Calculated properties

With GGA-PBEsol, we obtain for Ni [Fm-3m] a volume of 10 Å³ per atom. As measured, it has a volume of 10.94 Å³/atom (diffraction).
Calculations on SrMgVO4 [I4mm] with PET-OMat-S (machine-learned potential) (remark: doubtful: it relaxed to a cell whose proportions differ from the given one's by over 8%) yield a volume of 13 Å³ per atom.
With GGA-PBE, we obtain for WRuIr2 [Pmm2] (+2% [001] uniaxial strain) a volume of 15 Å³ per atom.
With PET-OMat-S (machine-learned potential), we obtain for ordered Ga0.6Al0.4As0.6Sb0.4 [I-4m2] (-0.75% [110] uniaxial strain) a volume of 26 Å³ per atom.